[PET-MAD-S 1.6 (machine-learned potential)] Hg2STe [I-42d, No. 122], substitutional iodine on the sulfur site (I(S)), substituted fraction x = 1/8: substitutional energy = -0.35 eV
[r²SCAN] CrP [C2/c, No. 15]: volume per atom = 11.7 Å^3/atom; vs experiment: CrP (Pnma): volume = 12.47 Å³/atom (diffraction)
[r²SCAN] LiAgPbMnCl6 [R3, No. 146]: volume per atom = 25.1 Å^3/atom
[MACE-MPA-0 (machine-learned potential)] L12 TaCo3 [Pm-3m, No. 221], substitutional vanadium on the tantalum site, substituted fraction x = 1/8: substitutional energy = 0.46 eV
[HISS] TiCoSi [P31m], Lu substituting for Ti, 1 in 9: DOS near E_F (about ±0.4 eV) = 0.296 states/eV per atom
[r²SCAN] Cd8STe7 [Amm2, No. 38], substitutional bromine on the tellurium site (Br(Te)) (site 4 of 4), substituted fraction x = 1/14: computed largest eigenvalue gap in the neighborhood of the Fermi level = 1.039 eV, computed E_gap (HOMO-LUMO) = 0.000 eV
[HSE06] RbO8 [C2/m], (100) surface, 14.0 Å film: computed band gap E_g = 0.00 eV
[GGA-PBEsol] La2Zn4Al3Si [P-4m2], neutral Al vacancy (5-fold site), 40-atom cell, from the pure elements (remark: doubtful): formation energy E_f = 1.29 eV
[r²SCAN+rVV10] FeCo2Pt [P4/mmm, No. 123], neutral vacant iron site (Va(Fe)), 32-atom supercell, referenced to the pure elements: formation energy E_f = 2.12 eV
[r²SCAN+D3(BJ)] In2Ga2Se5Te [P1], neutral Se vacancy (site 1 of 5), 30-atom cell: mean outward relaxation of the nearest neighbours around the defect = -0.199 Å, maximum host-atom displacement Δr_max = 1.041 Å
[r²SCAN-L] SrMgPd5P2 [P4/mmm, No. 123], neutral antisite magnesium on the strontium sublattice (Mg(Sr)), 36-site supercell: DOS near E_F (about ±0.4 eV) = 0.328 states/eV per atom
[Stillinger-Weber (force field)] zinc-blende CdS [F-43m]: volume per atom = 24.8 Å^3/atom; vs experiment: volume = 24.81 Å³/atom (diffraction)